Simulation summary

NpSi₂ (neptunium disilicide) [No. 15], biaxially strained by +1.5% in the (001) plane by DFT (LDA) -> net magnetic moment μ 0.00 Bohr magnetons per atom
V₅Ni [No. 194], in the unit cell of Ta₅Ni by DFT-PBEsol -> net magnetic moment μ 0.07 Bohr magnetons per atom
ErFeGa₅ [No. 123] by HSE03 -> net magnetic moment μ 0.69 Bohr magnetons per atom
Cu₂CoAl₃ [No. 123] by LDA+SOC -> net magnetic moment μ 0.04 Bohr magnetons per atom
Mn₂Ag₃ [No. 139] by BEEF-vdW (remark: not the ground state) -> net magnetic moment μ 1.65 Bohr magnetons per atom
Y4FeRuCo2 [Pm] by MGGAC -> net magnetic moment μ 0.43 Bohr magnetons per atom
Fe₃Co [No. 71], +4.5% biaxial strain in (010), no Poisson relaxation by DFT-PBEsol -> net magnetic moment μ 2.41 Bohr magnetons per atom [measured: unstrained Fe0.75Co0.25 (alloy, Im-3m): saturation moment per atom = 2.45 μB (magnetization)]
UNi2P2 [I4/mmm] by DFT-HSE06 -> net magnetic moment μ 0.48 Bohr magnetons per atom
UCuSn [No. 194], biaxially strained by +2% in the (0001) plane by DFT-HSE06 -> net magnetic moment μ 0.96 Bohr magnetons per atom
Mn₂CoSn [No. 216], P = 10 GPa by DFT-r2SCAN -> net magnetic moment μ 2.20 Bohr magnetons per atom [measured: Mn2CoSn (F-43m) at ambient pressure: saturation moment per atom = 0.745 μB (polycrystal, 5 K, SQUID)]
Sr₂FeTaO₆ [No. 225] by MS0 -> net magnetic moment μ 0.50 Bohr magnetons per atom
CrB-type manganese monoboride, biaxially strained by +2% in the (001) plane by HISS -> net magnetic moment μ 1.41 Bohr magnetons per atom [measured: unstrained MnB (Cmcm): saturation moment per atom = 0.77 μB (10 K, vibrating-sample magnetometry)]
Ti₃IrCo₂ [No. 164] by OFR2 -> net magnetic moment μ 0.44 Bohr magnetons per atom
Pb₂NiWO₆ (lead nickel tungstate) [No. 12] by WC -> net magnetic moment μ 0.20 Bohr magnetons per atom
Hf₂ZrVN₄ [No. 47] by DFT-PBEsol (remark: doubtful: the run may have ended in a false, metastable or unconverged electronic or spin state) -> net magnetic moment μ 0.00 Bohr magnetons per atom
BaCaIr₂O₈ [No. 5] by DFT-r2SCAN -> net magnetic moment μ 0.17 Bohr magnetons per atom
CuMnGaS₃ [No. 1], +−+− spin arrangement by DFT-PBEsol -> net magnetic moment μ 0.00 Bohr magnetons per atom
MnAgCuAl [No. 216], +2% biaxial strain in (001), no Poisson relaxation by DFT-r2SCAN -> net magnetic moment μ 1.00 Bohr magnetons per atom
BaMoAsO₆ [No. 149] by DFT-r2SCAN -> net magnetic moment μ 0.11 Bohr magnetons per atom
Mn₂Fe₂PtNi₃ [No. 12] by DFT-r2SCAN -> net magnetic moment μ 0.00 Bohr magnetons per atom
Sr₂ErPt₄Si₃ [No. 115], in the unit cell of Sr₂ErPt₄Ga₃ by DFT-PBEsol -> net magnetic moment μ 0.27 Bohr magnetons per atom
LaMnSiN [P4/nmm] by DFT-r2SCAN -> net magnetic moment μ 0.52 Bohr magnetons per atom
cubic perovskite potassium nickel trifluoride by PBEsol+U -> net magnetic moment μ 0.00 Bohr magnetons per atom
MnIrCoSn [No. 216] by SOGGA11 -> net magnetic moment μ 1.26 Bohr magnetons per atom
Ce₂O₂Te (cerium oxytelluride) [No. 139] by HISS -> net magnetic moment μ 0.40 Bohr magnetons per atom
Fe₅Ga [No. 123] by DFT (LDA) -> net magnetic moment μ 1.93 Bohr magnetons per atom
Ba3SrRh2O9 [P-3m1] by DFT-HSE06 -> net magnetic moment μ 0.27 Bohr magnetons per atom
NpRh₂Ge₂ [No. 139], biaxially strained by +1.5% in the (110) plane by r2SCAN+SOC -> net magnetic moment μ 0.83 Bohr magnetons per atom
CrRuCo₄Al₂ [No. 166] by DFT-PBEsol -> net magnetic moment μ 0.92 Bohr magnetons per atom
Mn₂AuCuN [No. 123] by BEEF-vdW -> net magnetic moment μ 0.00 Bohr magnetons per atom
Ag₂CuF₄ [No. 64], biaxially strained by +0.5% in the (001) plane by DFT-r2SCAN -> net magnetic moment μ 0.14 Bohr magnetons per atom
CuFe₂Se₄ [No. 12] by DFT-r2SCAN -> net magnetic moment μ 0.79 Bohr magnetons per atom